Benchmark for CuSO4·5H2O (P-1)

Volume. Calculations give 8.42 Å³/atom with HSEsol, 8.47 Å³/atom with r2SCANh, 8.49 Å³/atom with LAK, 9.23 Å³/atom with DFT (PBE), 8.49 Å³/atom with DFT (r2SCAN), 8.55 Å³/atom with optB86b-vdW, 8.86 Å³/atom with hybrid DFT (HSE06), 8.59 Å³/atom with optB88-vdW, 8.85 Å³/atom with PBE0, 8.62 Å³/atom with rVV10, 9.67 Å³/atom with BLYP, 7.91 Å³/atom with DFT (LDA), 8.26 Å³/atom with r2SCAN+U+rVV10 and 8.34 Å³/atom with r2SCAN+D4. Experiment gives 8.72 Å³/atom (diffraction).

Curie-Weiss temperature. Calculations give -0.62 K with r2SCAN+U+rVV10. In the lab it is -0.7 K (mean susceptibility, down to 1.6 K).

Formation energy. Calculations give -1.11 eV/atom with DFT (r2SCAN), -1.156 eV/atom with LAK, -1.119 eV/atom with hybrid DFT (HSE06), -1.098 eV/atom with vdW-DF3-opt2, -1.133 eV/atom with DFT (PBEsol), -1.171 eV/atom with r2SCAN+U+rVV10, -1.142 eV/atom with r2SCAN+rVV10, -1.174 eV/atom with r2SCAN0, -1.04 eV/atom with DFT (PBE), -1.325 eV/atom with DFT (LDA), -1.139 eV/atom with SCAN, -1.13 eV/atom with r2SCAN+D4, -1.142 eV/atom with HSE06+D3 and -1.12 eV/atom with PBE0. In the lab it is -2321 kJ/mol for CuSO4(H2O)5, or -1.146 eV/atom (formation enthalpy, 298.15 K).

Density. Calculations give 2.39 g/cm³ with r2SCAN+U+rVV10 and 2.39 g/cm³ with r2SCAN+rVV10. Measurements give 2.284 g/cm³ (289 K), 2.2912 g/cm³ (chalcanthite, X-ray density), 2.29 g/cm³ (chalcanthite, from specific gravity) and 2.286 g/cm³.